Computed values

Q: What does HSEsol give for the (100) surface of NaZnP (P4/nmm) (8.0 Å film)?
A: The electron affinity is 2.7 eV.

Q: What does MS2 give for the (010) surface of GaAlAs2 (Cm) (4.0 Å film)?
A: The electron affinity is 3.7 eV.

Q: What does DFT (r2SCAN) give for the (110) facet of aluminum antimonide (AlSb) (11.0 Å thick)?
A: The electron affinity is 4.3 eV.
Measurements on it find an electron affinity of 3.6 eV ((110) face, photoelectric threshold minus the band gap).

Q: What does HSE06@PBE give for the (001) surface of alpha-cristobalite GeO2 (P41212) (9.1 Å film)?
A: The electron affinity is 5.8 eV.

Q: What does DFT (r2SCAN) give for the 4H-silicon carbide(10-10) surface (P63mc) (H-passivated thin film, t = 10.7 Å)?
A: The electron affinity is 2.2 eV.

Task: estimate the HSE06@PBE result for the (11-20) surface of wurtzite GaAs (P63mc) (10.0 Å film).
Answer: electron affinity 3.7 eV
When GaAs (cubic, F-43m) is measured, the electron affinity is 4.07 eV.

Q: What does PBEsol+D3(BJ) give for a sheet of Bi6Sb2Se11S?
A: The electron affinity is 5.2 eV.

Q: What does DFT (LDA) give for a sheet of Hg3AsSe4I (P63mc) (2 layers) (remark: doubtful)?
A: The electron affinity is 4.4 eV.

Task: estimate the vdW-DF-cx result for a sheet of WMoSe4.
Answer: electron affinity 3.9 eV

Q: What does DFT (PBE) give for the (110) surface of MgO (F-43m) (8.0 Å film)?
A: The electron affinity is 2.5 eV.
As measured, MgO (Fm-3m) has an electron affinity of 1 eV.

Q: What does hybrid DFT (HSE06) give for a sheet of ordered Hf0.8Zr0.2S2?
A: The electron affinity is 4.9 eV.

Q: What does DFT (LDA) give for a sheet of W2Se3Te (P21/m) (2 layers)?
A: The electron affinity is 3.5 eV.

Q: What does HSEsol give for a sheet of hafnium disulfide (HfS2)?
A: The electron affinity is 5.0 eV.

Task: estimate the PW91 result for the rhombohedral ordered Mg0.5Zn0.5O(11-20) surface (R-3m) (7.5 Å thick).
Answer: electron affinity 3.5 eV

Q: What does HSE06@PBE give for the 3C-aluminum nitride(110) surface (6.2 Å thick)?
A: The electron affinity is 3.0 eV.
In experiments on AlN (phase not stated), the electron affinity is 1.9 eV (clean surface, approximate).

Q: What does DFT (PBEsol) give for the 2H-ScCuO2(11-20) surface (8.0 Å thick)?
A: The electron affinity is 2.1 eV.

Task: estimate the revTPSS result for the (11-20) facet of rhombohedral ScGaMgO4 (scandium gallium magnesium oxide) (R3m) (6.7 Å thick).
Answer: electron affinity 2.6 eV

Task: estimate the DFT (LDA) result for a sheet of rhombohedral BiSbSeTe2 (R3m) (layer number N = 1) (remark: doubtful).
Answer: electron affinity 4.7 eV

Q: What does HSEsol give for a sheet of GeSb2Se2Te2 (remark: doubtful)?
A: The electron affinity is 5.5 eV.

Task: estimate the DFT (r2SCAN) result for a sheet of rhombohedral LuTlAsCl (R3m) (4 monolayers) (remark: doubtful).
Answer: electron affinity 5.0 eV

Task: estimate the revPBE result for the trigonal ordered Mg0.25Hg0.25Zn0.5S(11-20) surface (P3m1) (9.8 Å thick).
Answer: electron affinity 3.9 eV

Q: What does DFT (LDA) give for a sheet of monoclinic W3S4Se2 (Cm) (2 monolayers) (remark: doubtful)?
A: The electron affinity is 3.7 eV.

Q: What does DFT (PBEsol) give for the (010) surface of LiLa2TaO6 (P21/c) (5.8 Å film)?
A: The electron affinity is 1.8 eV.

Q: What does DFT (PBE) give for the (111) surface of K2Te (Fm-3m) (19.0 Å film)?
A: The electron affinity is 1.4 eV.

Q: What does PBE+D3(BJ) give for the (0001) surface of Li3Bi (P63/mmc) (4.3 Å film)?
A: The electron affinity is 1.6 eV.

Task: estimate the PBE0@PBE result for the zinc-blende gallium nitride(110) surface (8.0 Å thick).
Answer: electron affinity 3.7 eV
Measurements on GaN (P63mc) find an electron affinity of 4.07 eV.

Q: What does DFT (LDA) give for the (110) surface of NaLiSe (F-43m) (9.2 Å film) (remark: doubtful: the cells may differ in a second way, such as a distortion that only some of them made, so their differences needn't come from the stated change)?
A: The electron affinity is 2.1 eV.

Task: estimate the AM05 result for the (100) facet of orthorhombic In2GaSb3 (indium gallium antimonide) (Imm2) (4.5 Å thick).
Answer: electron affinity 3.5 eV

Task: estimate the HSE06@PBE result for the (110) facet of tetragonal tin disulfide (SnS2) (I-42d) (11.7 Å thick).
Answer: electron affinity 4.6 eV
When SnS2 (P-3m1) is measured, the electron affinity is 4.24 eV.

Task: estimate the DFT (LDA) result for the (11-20) surface of Ge3Si (R3m) (4.0 Å film, hydrogen-capped).
Answer: electron affinity 3.1 eV

Q: What does HSE06@PBE give for the (001) facet of cubic potassium iodide (KI) (Fm-3m) (18.0 Å thick)?
A: The electron affinity is 1.6 eV.
Measurements on KI (Fm-3m) find an electron affinity of 1.1 eV.

Task: estimate the DFT (r2SCAN) result for a sheet of monoclinic ordered MoS1.5Se0.5 (P21/m) (layer number N = 1) (remark: doubtful).
Answer: electron affinity 4.4 eV